DFT results

| formula | symmetry | system | functional | remark | result | lab value |
|---|---|---|---|---|---|---|
| trigonal K3OS2 | P3, trigonal | (0001) in-plane biaxial strain of +1.6% | SevenNet-l3i5 (machine-learned potential) | - | energy relative to the unstrained cell 2.036 meV/atom; mean in-plane stress, positive in tension 0.742 GPa | - |
| NaReS4 | I41/amd | - | HSE06@PBE | - | calculated band gap 1.14 eV | - |
| trigonal Cd3SeTe2 | P3m1, trigonal | - | PBEsol | - | volume 32.2 Å³ per atom | - |
| orthorhombic rubidium niobate | Amm2, orthorhombic | with the lattice vectors of KNbO3 | HSE06 | - | calculated smallest direct gap 4.154 eV | - |
| rhombohedral perovskite potassium niobate | - | - | GLLB-SC | - | calculated band gap 4.65 eV | - |
| monoclinic boron arsenate | P2_1, monoclinic | under 15 GPa | PBEsol | - | lattice constant a 4.178 Å; lattice constant b 7.269 Å; lattice constant c 4.409 Å; density 4.229 g/cm³; mean distance to the nearest neighbour 1.484 Å; mean distance from the As site to its 4 nearest neighbours 1.691 Å | BAsO4 (tetragonal, I-4) at ambient pressure: density = 3.64 g/cm³ (298 K) |
| FeReS4 | P2/m | - | PET-OMat-S (machine-learned potential) | without LO-TO splitting | top optical phonon 431 cm⁻¹ | - |
| Ba2MnMoSe6 | I4/m | - | PBEsol | not the ground state; doubtful: a reported test of magnetic order or of stability may not show what is said of it | largest spin moment on one atom 3.398 μB | - |
| trigonal indium aluminum antimonide (InAlSb2) | P3m1, trigonal | +1% strain applied along the [11-20] axis | LDA | - | mean electron mass 0.09 electron masses | - |
| orthorhombic yttrium gallium aluminum nitride (YGaAlN3) | Imm2, orthorhombic | - | MACE-MPA-0 (machine-learned potential) | - | lowest optical phonon at the zone centre (negative if imaginary) -277.4 cm⁻¹ | - |
| LaAuAl3 | I4mm | - | SevenNet-0 (machine-learned potential) | - | lowest optical phonon at the zone centre (negative if imaginary) 61.80 cm⁻¹ | - |
| trigonal indium aluminum nitride (In5AlN6) | P31m, trigonal | - | GFN1-xTB (tight binding) | - | elastic constant C44 25.66 GPa; Poisson's ratio (Hill average) 0.325; Vickers hardness (empirical estimate) 4.756 GPa; longitudinal speed of sound in a polycrystal 4.593 km/s; transverse speed of sound in a polycrystal 2.340 km/s; elastic Debye temperature 306.8 K | - |
| HfZr4N5 | R-3m | -1.5% uniaxial strain along [0001] | PBE | doubtful | energy relative to the unstrained cell 2.544 meV/atom | - |
| hcp iridium | P6_3/mmc, hexagonal | (11-20) in-plane biaxial strain of +1.5% | MACE-MPA-0 (machine-learned potential) | - | volume 14.7 Å³ per atom | unstrained Ir (Fm-3m): volume = 14.15 Å³/atom (diffraction) |
| trigonal chromium molybdenum nitride (Cr2MoN3) | P-3m1, trigonal | - | SevenNet-0 (machine-learned potential) | - | volume 9.1 Å³ per atom | - |
| ZrSi2O6 | C222 | at 8 GPa | r²SCAN | - | volume 15.7 Å³ per atom | - |
| molybdenum ditelluride | - | 2D sheet | r²SCAN | without LO-TO splitting | top optical phonon 293 cm⁻¹ | - |
| TaGe | F-43m | - | PBEsol | - | volume 24.3 Å³ per atom | - |
| antifluorite magnesium plumbide | - | - | PET-OMAD-S (machine-learned potential) | without LO-TO splitting | top optical phonon 199 cm⁻¹ | - |
| CoPd | Pmm2 | spins ferromagnetic | PBEsol | - | net moment 1.09 μB per atom | CoPd (alloy, Fm-3m): saturation moment per atom = 1.165 μB (magnetic induction) |
| tetragonal As4Ba8H2O | I4/mmm, tetragonal | - | PBEsol | - | shear modulus (Hill average) 20.13 GPa; Young's modulus (Hill average) 51.64 GPa; elastic constant C11 75.07 GPa; elastic constant C12 23.36 GPa; elastic constant C13 19.28 GPa | - |
| cubic ScNiBi intermetallic | F-43m, cubic | with the lattice vectors of YNiBi | PBEsol | - | mean distance to the nearest neighbour 2.767 Å; mean distance from the Sc site to its 4 nearest neighbours 2.767 Å | - |
| LiMg2Pt | Fm-3m | +1% biaxial strain in the (111) plane | PBE | - | lowest optical phonon at the zone centre (negative if imaginary) 143.9 cm⁻¹ | - |
| trigonal SeTe3W2 | P3m1, trigonal | +2.4% strain applied along the [11-20] axis | rev-vdW-DF2 | - | calculated band gap 0.56 eV | - |